DFT results

compound; space group; system; method; remark; result; experimental value
monoclinic Al2Ge2O7; No. 15; -; PBE; -; theoretical bandgap energy 3.61 eV; -
monoclinic CdCl4Zn; No. 12; 2D sheet, thickness of 2 layers; HSE06@PBE; -; EA 3.57 eV; -
CrSiS3; -; sheet; PBE; not the ground state; maximum local spin moment 2.756 Bohr magnetons; -
tolbachite (copper dichloride); -; 2D sheet, thickness of 3 layers; PBE+D4; -; maximum local spin moment 0.526 Bohr magnetons; -
monoclinic Ge3Sn; No. 9; -; PET-OMAD-S (machine-learned potential); -; cell volume per atom 23.3 Å³/atom; -
orthorhombic AlGa2N3; No. 36; neutral Al_Ga (site 2 of 2), 24-atom supercell; PBE; -; "theoretical largest Eg near the Fermi energy 2.855 eV; theoretical E_gap (HOMO-LUMO) 2.855 eV"; AlGa2N3 (alloy, P63mc): band gap = 4.09 eV (film, photoluminescence peak)
(010)-oriented monoclinic As4Ga3In surface; No. 8; 4.1 Å thin film; PBE; -; surface energy σ 0.36 J m-2; -
orthorhombic Ge3Pd2Pt4; No. 38; -; PBEsol; doubtful: it includes the strain energy of another functional's geometry; ΔEf -0.46 eV atom⁻¹; -
(110)-oriented cubic NiSiTi surface; No. 216; 3.9 Å thin film; MACE-MPA-0 (machine-learned potential); -; surface energy σ 1.99 J m-2; -
α-quartz GeO2; P3121; -; PBEsol; -; "direction-averaged optical dielectric constant 3.176; long-wavelength index of refraction (isotropic average) 1.782; optical birefringence (extraordinary minus ordinary) 0.033"; "refractive index = 1.735 (quartz), size of the birefringence = 0.04 (hexagonal); GeO2 (P42/mnm): electronic permittivity = 4.4 (along c)"
monoclinic Li3O6SbZn2; No. 12; neutral V_Li (site 1 of 2), 36-atom supercell; PBE; -; "mean outward relaxation of the nearest neighbours around the defect 0.083 Å; maximum host-atom displacement 0.173 Å"; -
(001)-oriented orthorhombic Ni3Pd2 surface; No. 71; 13.3 Å thin film; PBEsol; -; magnetic moment per atom 0.56 Bohr magnetons per atom; -
Ta6Mo; C2/m; -; PBEsol; -; shortest nearest-neighbor distance 2.748 Å; -
tetragonal N3Ti2Zr; No. 139; neutral Ti_Zr, 30-atom supercell; PBEsol; -; electronic DOS in a window of about ±0.4 eV centered on the Fermi energy 0.407 states/eV per atom; -
(11-20)-oriented trigonal Al3As2P surface; No. 156; 6.0 Å thin film; PET-OMat-S (machine-learned potential); -; surface energy σ 0.79 J m-2; -
(10-10)-oriented trigonal Al2GaInO6 surface; No. 164; 8.2 Å thin film; HSE06@PBE; -; EA 3.82 eV; -
LiAlSe2; R-3m; neutral Al vacancy, 28-atom cell; LDA; -; "theoretical largest Eg near the Fermi energy 1.536 eV; theoretical E_gap (HOMO-LUMO) 0.000 eV"; undoped LiAlSe2 (Pna21): band gap = 3.6 eV (powder, optical band gap)
HfTe2; P-3m1; neutral Hf vacancy, 27-atom cell; PBE+D3(BJ); -; electronic DOS in a window of about ±0.4 eV centered on the Fermi energy 0.389 states/eV per atom; -
rhombohedral Bi2SSeTe; No. 160; -; PBE+D3(BJ); -; bulk modulus B0 39 GPa; -
orthorhombic ScTaO4 (scandium orthotantalate); No. 36; -; PBE; doubtful; electron band mass 2.17 mₑ; -
orthorhombic O4SiSn; No. 65; N_O (4-fold site), with 6.25% nitrogen; PBEsol; -; theoretical E_gap (HOMO-LUMO) 0.909 eV; -
triclinic Ge2Li4SSe5; No. 1; -; PBE; -; average distance between Se and its 4 nearest neighbours 2.507 Å; -
VPdNi; Imm2; -; PBE; -; "electronic DOS in a window of about ±0.2 eV centered on the Fermi energy 0.923 states/eV per atom; ⟨vF⟩ 3.266 10⁵ m/s"; -
zincblende GeSi; -; -; r2SCAN+rVV10; -; "theoretical largest Eg near the Fermi energy 0.728 eV; theoretical E_gap (HOMO-LUMO) 0.728 eV"; Si0.5Ge0.5 (alloy, amorphous): optical gap = 1.43 eV (film, hydrogenated a-Si,Ge:H, about 50 at.% Ge, magnetron sputtered, Tauc plot)
orthorhombic MoSi4W; No. 65; -; PBE; -; "a-axis length 4.559 Å; unit cell dimension b 7.871 Å; lattice constant c 4.559 Å; volumetric mass density 7.961 g cm⁻³; mean nearest-neighbour (NN) spacing 2.608 Å; shortest nearest-neighbor distance 2.598 Å"; -
HfZr2Ti2N5; C2/m; -; revPBE; -; electronic DOS in a window of about ±0.4 eV centered on the Fermi energy 0.370 states/eV per atom; -
InGaSbBi; R3m; -; LDA; -; cell volume per atom 32.6 Å³/atom; -
La2TiBiO6; R3; Zr substituting for Ti, 1 in 4; r2SCAN; doubtful: it includes the strain energy of another functional's geometry; energy of substitution -0.89 eV; -
(110)-oriented tetragonal CaLi2Si surface; No. 123; 5.0 Å thin film; PBE; -; workfunction 3.10 eV; -
(11-20)-oriented wurtzite gallium monophosphide surface; No. 186; 7.7 Å thin film; PBEsol+D3(BJ); -; surface energy σ 1.04 J m-2; GaP (zinc-blende, F-43m): surface energy = 1.9 J/m² ((110) face)
Si3N4 (trisilicon tetranitride); -; (0001)-cut slab, about 7 Å thick, with phosphorus in place of the outermost nitrogen; HSE06@PBE; -; theoretical smallest valence-to-conduction band gap at the same k-point 3.040 eV; -
cubic ZrNF (zirconium nitride fluoride); No. 216; (110) face, 9.1 Å thin film; PBEsol; -; EA 2.02 eV; -